formula	symmetry	system	functional	result	expt.
monoclinic HIOSr	C2/m, #12	-	DFT-r2SCAN	Debye temperature from elastic constants 173.3 K	-
tetragonal AgAl2S4	P-42m, #111	-	rMS-RPBEl	DOS near EF (about ±0.2 eV) 0.655 states/eV per atom	-
cubic AgGeRh2	Fm-3m, #225	-	DFT-PBEsol	E_form -0.18 eV per atom	-
wurtzite CdS	P63mc	+2% biaxial strain in the (10-10) plane	AM05	volume 25.4 Å³ per atom	unstrained CdS (P63mc): volume 25.12 Å³/atom (diffraction)